Simulation summary

compound & symmetry & case & theory & remark & result & experiment \\
\hline
BeZn$_{4}$Se$_{5}$ & #82 & - & PBEsol+D3(BJ) & - & hole mass (harmonic mean over directions) 0.275 m_e & - \\
Co$_{2}$NiGe$_{3}$ & #123 & - & r2SCAN & - & density of states within about 0.2 eV of the Fermi level 0.347 states/eV per atom; spin polarisation near the Fermi level 10.00 %; largest spin moment on one atom 0.978 μB & - \\
L12 Fe$_{3}$Ge & - & UUD spin structure & SCAN+rVV10 & doubtful & energy relative to the parallel start 209.4 meV per Fe atom & - \\
Pt$_{5}$PdS$_{12}$ & #12 & - & CAM-B3LYP & - & calculated smallest direct gap 3.789 eV & - \\
La3CuSnSe7 & P63, #173 & - & PBEsol & - & volume 25.4 Å³ per atom & - \\
ErSeI & #59 & -0.5% equibiaxial strain in (001) & r2SCAN+D3(BJ) & not the ground state & magnetic moment 1.00 μB per atom & - \\
In & I4/mmm & - & M06-SX & - & calculated band gap 0.00 eV & band gap = 0 eV (a metal, no gap) \\
NaGaP & C2/m & - & PBEsol & - & mean distance from the P site to its 7 nearest neighbours 2.707 Å & - \\
V3PbC & Cmcm & at 4 GPa & r2SCAN & - & density of states within about 0.2 eV of the Fermi level 0.604 states/eV per atom & - \\
YGaSnSi & #123 & +1% equibiaxial strain in (110) & PBEsol & doubtful & density of states within about 0.2 eV of the Fermi level 0.408 states/eV per atom & - \\
Ba$_{2}$CdSe$_{2}$F$_{2}$ & #115 & - & MS0 & - & formation energy -2.54 eV per atom & - \\
CdO & Fm-3m & -1.5% uniaxial strain along [001] & LDA & - & volume 12.5 Å³ per atom & unstrained CdO (Fm-3m): volume = 12.94 Å³/atom (diffraction) \\